Calculated properties

r2SCAN+rVV10 predicts that tetragonal NaBi3 (P4/mmm) has a volume of 30.9 Å³ per atom. r²SCAN gives Li4RuGa2 (R-3m) a volume of 14.6 Å³ per atom. r2SCAN+rVV10 gives cubic KAcTe2 (Fd-3m) a volume of 40.5 Å³ per atom. r²SCAN predicts that orthorhombic SnAs3 (Pnnm) has a volume of 28.0 Å³ per atom. r²SCAN predicts that rhombohedral MgHf2TiN4 (R-3m) has a volume of 10.9 Å³ per atom. r²SCAN predicts that tetragonal PtTiO4 (I41md) has a volume of 10.7 Å³ per atom. r²SCAN predicts that tetragonal Li2TeO4 (P4122) has a volume of 10.8 Å³ per atom. Measurements on it find a volume of 10.82 Å³/atom (diffraction). r²SCAN gives tetragonal Cu2O3 (I-4m2) a volume of 11.0 Å³ per atom.